Simulation summary

Compound & Space group & Case & Method & Remark & Result & measured \\
\hline
HfNb$_{5}$C$_{4}$ & C2/m & - & r2SCAN & - & N(E) within ~0.2 eV of E$_{F}$ 0.374 states/eV per atom & - \\
Ir$_{12}$CoRu$_{2}$ & I4/m & - & PBEsol & - & magnetic moment 0.05 μB per atom & - \\
Pd6SnTe2 & Cm & Ti substituting for Sn, 1 in 4 & rev-vdW-DF2 & - & N(E) within ~0.4 eV of E$_{F}$ 0.465 states/eV per atom & - \\
La$_{2}$ScAg & P4mm & (110) surface, thickness t = 5.0 Å & HSE06 & - & vacuum work function 2.91 eV & - \\
MnP-type PdSi & - & - & PBEsol & - & N(E) within ~0.4 eV of E$_{F}$ 0.275 states/eV per atom & - \\
L12 PtNi$_{3}$ & Pm-3m & point defect Sc$_\text{Pt}$, on 1 of 8 sublattice sites & PBEsol+DMFT & - & maximum long-time d-shell magnetic moment in the paramagnetic phase 0.295 Bohr magnetons; maximum short-time (τ = 0) d-shell moment 1.049 Bohr magnetons & - \\
Ta$_{3}$Mo$_{4}$ & I4/mmm & - & EAM (force field) & - & G$_{VRH}$ 92.52 GPa; polycrystalline Young's modulus (Hill) 244.1 GPa; C$_{11}$ 330.9 GPa; C$_{12}$ 171.4 GPa; C$_{13}$ 170.4 GPa; C$_{33}$ 337.7 GPa & - \\
Zr3Nb2N5 & C2/m & (110) surface, 12.0 Å film & HSE06 & - & vacuum work function 3.45 eV & - \\
Ti$_{2}$NbMoC$_{4}$ & R-3m & - & PBEsol & - & formation energy per atom -0.67 eV/atom & - \\
SrScPt2In & I-4m2 & neutral Pt vacancy, 25-atom cell, from the pure elements & PBEsol & - & E$_{form}$ 2.37 eV & - \\
L12 TiIr$_{3}$ & Pm-3m & - & MVS & - & N(E) within ~0.4 eV of E$_{F}$ 0.596 states/eV per atom & - \\
SrSnS$_{2}$ & P2$_{1}$/m & (100) surface, thickness t = 4.2 Å & LDA & doubtful: it includes the strain energy of another functional's geometry & specific surface energy 0.57 J m⁻² & - \\
ScTiPd2 & P4/mmm & - & SOGGA & doubtful: it includes the strain energy of another functional's geometry & formation energy per atom -0.64 eV/atom & - \\
Ba$_{2}$PtSi & Amm2 & (010) surface, thickness t = 5.0 Å & SG4 & - & N(E) within ~0.2 eV of E$_{F}$ 0.677 states/eV per atom & - \\
TaN & P-62m & point defect Ir$_\text{Ta}$ (6-fold site), on 1 of 18 sublattice sites & SevenNet-l3i5 (machine-learned potential) & - & ΔE$_{sub}$ 5.03 eV & - \\
stannite Cu$_{2}$CdGeSe$_{4}$ & - & point defect Hg$_\text{Cd}$, on 1 of 5 sublattice sites & PBEsol & - & calculated energy gap between occupied and unoccupied states 0.020 eV & - \\
LiCuZnHfS$_{4}$ & P222 & - & r2SCAN & - & G$_{VRH}$ 19.70 GPa; polycrystalline Young's modulus (Hill) 53.36 GPa; highest Gamma-point phonon wavenumber of the calculated cell 384.9 cm⁻¹; mixing enthalpy with respect to P-42m Cu$_{2}$ZnHfS$_{4}$ and P-42m Li$_{2}$ZnHfS$_{4}$ 4.923 meV per atom; Poisson's ratio (Hill) 0.354; aggregate compressional wave velocity V$_{P}$ 4.407 km s⁻¹ & - \\
MgLaCuP$_{2}$ & P3m1 & point defect Sb$_\text{Mg}$, on 1 of 6 sublattice sites & TASK & doubtful & net magnetic moment of the simulation cell (spin only) 0.104 Bohr magnetons; maximum local spin moment 0.006 Bohr magnetons & - \\
La3CoAl3Si2 & P-62m & (10-10) surface, 18.4 Å film & r2SCAN+rVV10 & - & N(E) within ~0.2 eV of E$_{F}$ 0.479 states/eV per atom & - \\
LaNbO4 & I41/a & Ge substituting for Nb, 1 in 8 & PBEsol & - & net magnetic moment of the simulation cell (spin only) 1 Bohr magnetons; maximum local spin moment 0.104 Bohr magnetons & - \\
AgCu$_{4}$ & P4/nmm & - & PBEsol & - & N(E) within ~0.2 eV of E$_{F}$ 0.303 states/eV per atom & - \\
Nb$_{7}$WCo$_{16}$ & P-43m & - & r2SCAN & - & volumetric mass density 9.986 g cm⁻³; average distance from each atom to its closest neighbor 2.476 Å; cell length a 6.661 Å; mean interatomic distance between niobium and its 16 nearest neighbouring atoms 2.796 Å; mean interatomic distance between tungsten and its 16 nearest neighbouring atoms 2.768 Å & - \\
corundum-type In$_{2}$S$_{3}$ & - & - & HSE06 & - & cell length a 6.587 Å; lattice constant c 17.66 Å & a = 6.561, c = 17.57 Å (diffraction) \\
Ti5Hf2C2N5 & C2/m & neutral Hf vacancy, 42-atom cell & r2SCAN+SOC & - & N(E) within ~0.4 eV of E$_{F}$ 0.291 states/eV per atom & - \\